Ru4FeGa5 in P4/mmm
functional: r²SCAN
lattice constant a: 3.040 Å
lattice constant c: 14.50 Å
density: 10.02 g/cm³
mean distance to the nearest neighbour: 2.574 Å

Ge2Bi2Te5 in P1
functional: HSE
lattice constant a: 6.227 Å
lattice constant b: 7.519 Å
lattice constant c: 7.548 Å
density: 6.663 g/cm³
mean distance to the nearest neighbour: 2.821 Å
experimental value: Ge2Bi2Te5 (trigonal, P-3m1): density 7.17 g/cm³ (293 K, calculated from lattice parameters)

ZrRhPdCu in Pmmm
functional: r²SCAN
lattice constant a: 3.674 Å
lattice constant b: 3.934 Å
lattice constant c: 4.177 Å
density: 10.01 g/cm³
mean distance to the nearest neighbour: 2.692 Å

As2S2Se in R-3m
functional: HSE06+D3
lattice constant a: 3.635 Å
lattice constant c: 27.73 Å
density: 4.598 g/cm³
mean distance to the nearest neighbour: 2.533 Å
shortest distance from As to its first shell of neighbours: 2.478 Å
longest distance from As to its first shell of neighbours: 2.756 Å

PdCoNi2Si8 in R-3m, at 6 GPa
functional: r²SCAN
lattice constant a: 3.791 Å
lattice constant c: 37.81 Å
density: 5.373 g/cm³
mean distance to the nearest neighbour: 2.280 Å

ZrPdGe in Pnma
functional: r²SCAN
lattice constant a: 6.706 Å
lattice constant b: 3.964 Å
lattice constant c: 7.735 Å
density: 8.731 g/cm³
mean distance to the nearest neighbour: 2.623 Å
shortest distance from Pd to another atom: 2.544 Å
experimental value: a = 6.677, b = 3.954, c = 7.702 Å (quoted from experiment, on the paper's own axes)

W3Se4STe in Cm
functional: r²SCAN+D3(BJ)
lattice constant a: 13.35 Å
lattice constant b: 3.319 Å
lattice constant c: 10.30 Å
density: 9.020 g/cm³
mean distance to the nearest neighbour: 2.507 Å
β of the conventional cell: 124.0 °

6H-ZnS in P63mc, -1.5% uniaxial strain along [11-20]
functional: HSE
remark: doubtful: the cell may not be fully relaxed
lattice constant a: 3.833 Å
lattice constant c: 18.84 Å
density: 4.095 g/cm³
mean transverse strain: 0.401 %
experimental value: unstrained ZnS (6H, P63mc): a = 3.82, c = 18.71 Å, density 4.099 g/cm³

Cd2InVAs4 in I-4
functional: r²SCAN
lattice constant a: 6.030 Å
lattice constant c: 11.58 Å
density: 5.443 g/cm³
mean distance to the nearest neighbour: 2.468 Å
shortest distance from Cd to its first shell of neighbours: 2.659 Å
longest distance from Cd to its first shell of neighbours: 2.682 Å

Cl in Cmce, +1.5% uniaxial strain along [100]
functional: HSE06+D3
lattice constant a: 6.841 Å
mean distance to the nearest neighbour: 1.971 Å
shortest distance from Cl to its first shell of neighbours: 1.971 Å
longest distance from Cl to its first shell of neighbours: 1.971 Å
experimental value: Cl (Cmce): a = 6.18, b = 4.417, c = 8.171 Å (55 K, diffraction, on the paper's own axes)

In3GaP4 in Amm2, +2.25% biaxial strain in the (001) plane
functional: r²SCAN
lattice constant a: 4.186 Å
lattice constant b: 8.378 Å
lattice constant c: 11.32 Å
density: 4.500 g/cm³
mean distance to the nearest neighbour: 2.479 Å
shortest distance from P to its first shell of neighbours: 2.414 Å

Sr4PbO5 in I4
functional: GGA-PBEsol
lattice constant a: 8.108 Å
lattice constant c: 5.180 Å
density: 6.219 g/cm³
mean distance to the nearest neighbour: 2.456 Å

Sn4SSe6Te in P3m1
functional: r²SCAN+D3(BJ)
lattice constant a: 3.833 Å
lattice constant c: 25.08 Å
density: 5.767 g/cm³
mean distance to the nearest neighbour: 2.715 Å
shortest distance from S to its first shell of neighbours: 2.627 Å
longest distance from S to its first shell of neighbours: 2.627 Å

TaNb2WCo8 in P3m1
functional: r²SCAN
lattice constant a: 4.695 Å
lattice constant c: 7.674 Å
density: 11.59 g/cm³
mean distance to the nearest neighbour: 2.468 Å

LaLuK2F8 in P4/mmm
functional: GGA-PBEsol
lattice constant a: 3.903 Å
lattice constant c: 24.70 Å
density: 4.802 g/cm³
mean distance to the nearest neighbour: 2.395 Å

Sr4SbAsBr2 in I-4m2
functional: r²SCAN
lattice constant a: 6.432 Å
lattice constant c: 13.49 Å
density: 4.208 g/cm³
mean distance to the nearest neighbour: 3.154 Å

Mg3Sn2ZnO6 in P4mm, at 1.5 GPa
functional: HSE06+D3
lattice constant a: 3.871 Å
lattice constant c: 12.22 Å
density: 4.277 g/cm³
mean distance to the nearest neighbour: 2.015 Å
shortest distance from O to its first shell of neighbours: 1.936 Å
longest distance from O to its first shell of neighbours: 2.204 Å

Ti2Ni3Cu3 in R32
functional: r²SCAN
lattice constant a: 6.776 Å
lattice constant c: 7.376 Å
density: 7.854 g/cm³
mean distance to the nearest neighbour: 2.385 Å

LaY2O4 in Cmcm
functional: r²SCAN
lattice constant a: 3.357 Å
lattice constant b: 11.21 Å
lattice constant c: 11.02 Å
density: 6.097 g/cm³
mean distance to the nearest neighbour: 2.298 Å
shortest distance from O to its first shell of neighbours: 2.231 Å

FeCoSi in P3m1, -1% biaxial strain in the (11-20) plane
functional: GGA-PBEsol
lattice constant a: 3.879 Å
lattice constant c: 4.765 Å
density: 7.574 g/cm³
mean distance to the nearest neighbour: 2.343 Å
shortest distance from Co to its first shell of neighbours: 2.322 Å
longest distance from Co to its first shell of neighbours: 2.844 Å

La2Pd4Pt2Al in C2/m, +1.2% uniaxial strain along [001]
functional: r²SCAN
lattice constant a: 9.861 Å
lattice constant b: 5.732 Å
lattice constant c: 6.296 Å
density: 10.81 g/cm³
mean distance to the nearest neighbour: 2.626 Å
shortest distance from Pt to its first shell of neighbours: 2.492 Å

TmMn2Ge2 in I4/mmm, -1.5% biaxial strain in the (110) plane
functional: GGA-PBEsol
lattice constant a: 3.868 Å
lattice constant c: 10.53 Å
density: 8.946 g/cm³
mean distance to the nearest neighbour: 2.496 Å
shortest distance from Mn to its first shell of neighbours: 2.375 Å
longest distance from Mn to its first shell of neighbours: 2.375 Å
experimental value: unstrained TmMn2Ge2 (I4/mmm): a = 3.954, c = 10.823 Å (polycrystal, 300 K, powder X-ray diffraction)

TaNbSe in P4mm, P4mm order with 54% unlike pairs
functional: r²SCAN+D3(BJ)
lattice constant a: 3.375 Å
lattice constant c: 9.850 Å
density: 10.44 g/cm³
mean distance to the nearest neighbour: 2.714 Å

Ag2Al2STe3 in P1, P1 order with 50% unlike pairs
functional: HSE
lattice constant a: 6.292 Å
lattice constant b: 6.173 Å
lattice constant c: 7.215 Å
density: 5.041 g/cm³
mean distance to the nearest neighbour: 2.492 Å